GaTaO4 (Pc, monoclinic)
functional: HSEsol
net magnetic moment: 0.00 μB per atom

B27 YCu
functional: the RPA on formation and cohesion (on PBEsol's orbitals)
formation energy by the RPA: -0.28 eV per atom
cohesive energy by the RPA: 3.90 eV per atom
experiment: YCu (Pm-3m): formation enthalpy -39 kJ/mol

YZr2Cu4Si4 (Immm)
functional: DFT-PBE
density: 6.14 g/cm³
cohesive energy: 5.06 eV/atom
states at Fermi level: 0.46 per eV per atom

K3AsS4 (I-43m, cubic)
functional: DFT (r2SCAN)
density: 2.37 g/cm³
energy above competing phases: 24 meV/atom
cohesive energy: 3.18 eV/atom